{"formula": "Pb3ZnSeTe3", "sg": "Amm2, #38", "xc": "PBEsol", "lowest optical-branch frequency at the BZ center (negative for an imaginary mode) [cm^-1]": 27.10}
{"formula": "ordered Sr1.5Ca1.5Ag2Zn", "sg": "C2/m, #12", "xc": "r²SCAN", "volume [Å³ per atom]": 27.2}
{"formula": "SnSi2", "sg": "C2/m", "xc": "TPSSh", "calculated energy gap [eV]": 0.76}
{"formula": "ordered Hf0.5Zr0.5SSe", "sg": "P1, #1", "xc": "SCAN+rVV10", "volume [Å³ per atom]": 23.9}
{"formula": "Zr2Ir3Cd2", "sg": "R-3m, #166", "case": "+2.4% [1-100] uniaxial strain", "xc": "r²SCAN", "volume [Å³ per atom]": 19.0}
{"formula": "ordered Ga0.25Al0.75P0.5Sb0.5", "sg": "Cm, #8", "xc": "HSEsol+SOC", "volume [Å³ per atom]": 24.0}
{"formula": "AgBS2", "sg": "C2/c", "xc": "MS1", "remark": "doubtful: it includes the strain energy of another functional's geometry", "ΔE_f [eV atom⁻¹]": -0.29}
{"formula": "SrAgIn2", "sg": "R3m, #160", "xc": "r²SCAN+SOC", "ΔE_f [eV atom⁻¹]": -0.38}
{"formula": "ordered Mg0.25Cd0.5Zn0.25S", "sg": "Pm, #6", "xc": "PBEsol", "incompressibility [GPa]": 63}
{"formula": "AgAlS2", "sg": "P3m1", "case": "-1.6% biaxial strain in the (11-20) plane", "xc": "PET-OMAD-S+D3(BJ) (machine-learned potential)", "volume [Å³ per atom]": 17.0, "observed": "unstrained AgAlS2 (P3m1): volume = 18.14 Å³/atom (diffraction)"}
{"formula": "CaCdCu4O6", "sg": "Pmm2", "xc": "r²SCAN", "lowest optical-branch frequency at the BZ center (negative for an imaginary mode) [cm^-1]": 74.35}
{"formula": "Nb3Fe2Pd", "sg": "P4/mmm, #123", "xc": "LDA", "density of states within about 0.4 eV of the Fermi energy [states/eV per atom]": 1.125, "electron spin polarization in an energy window around E_F [%]": 19.79, "largest atomic spin magnetic moment [Bohr magnetons]": 0.829}
{"formula": "Ba2Au2Sn", "sg": "Immm, #71", "xc": "mBEEF", "calculated energy gap [eV]": 0.00}
{"formula": "theta-alumina", "case": "+2.4% [100] uniaxial strain", "xc": "HSE06", "calculated energy gap [eV]": 6.51, "observed": "unstrained Al2O3 (θ, C2/m): band gap = 7.4 eV"}
{"formula": "ordered Sr0.5Ba0.5O", "sg": "I4_1/amd, #141", "xc": "r²SCAN", "ΔE_f [eV atom⁻¹]": -2.88}
{"formula": "BaZrAg", "sg": "P4/nmm, #129", "xc": "HSE06", "volume [Å³ per atom]": 31.8}
{"formula": "Cu2Si", "sg": "Immm, #71", "xc": "LDA", "ΔE_f [eV atom⁻¹]": -0.04}
{"formula": "YSeI", "sg": "Pmmn, #59", "xc": "rVV10", "volume [Å³ per atom]": 35.2}
{"formula": "ordered Ba0.5Sr0.5CuSi", "sg": "P-3m1, #164", "xc": "HISS", "calculated energy gap [eV]": 0.00}
{"formula": "zirconium(IV) nitride", "sg": "R-3m, #166", "case": "biaxial ε_∥ = -1.6%, (0001) plane", "xc": "r²SCAN", "E(ε) − E(0) [meV atom⁻¹]": 9.890, "average in-plane normal stress (+ tensile, − compressive) [GPa]": -7.941}
{"formula": "sinoite (disilicon dinitride oxide)", "case": "biaxial ε_∥ = -1.6%, (100) plane", "xc": "GW (G0W0 from PBEsol)", "calculated minimum direct band gap [eV]": 7.311}
{"formula": "ordered Ba0.25Sr0.5Ca0.25Te", "sg": "P2/m, #10", "case": "biaxial ε_∥ = +1%, (100) plane", "xc": "r²SCAN+SOC", "volume [Å³ per atom]": 38.5}
{"formula": "K2CuIrH6", "sg": "P-3m1, #164", "case": "biaxial ε_∥ = +0.5%, (0001) plane", "xc": "HSE06", "calculated minimum direct band gap [eV]": 3.237, "E(ε) − E(0) [meV atom⁻¹]": 0.123, "average in-plane normal stress (+ tensile, − compressive) [GPa]": 0.260}
{"formula": "NaLa2TaO6", "sg": "P2_1/c, #14", "case": "+1.5% [010]/[100] shear strain", "xc": "HSE06", "lowest optical-branch frequency at the BZ center (negative for an imaginary mode) [cm^-1]": 59.96}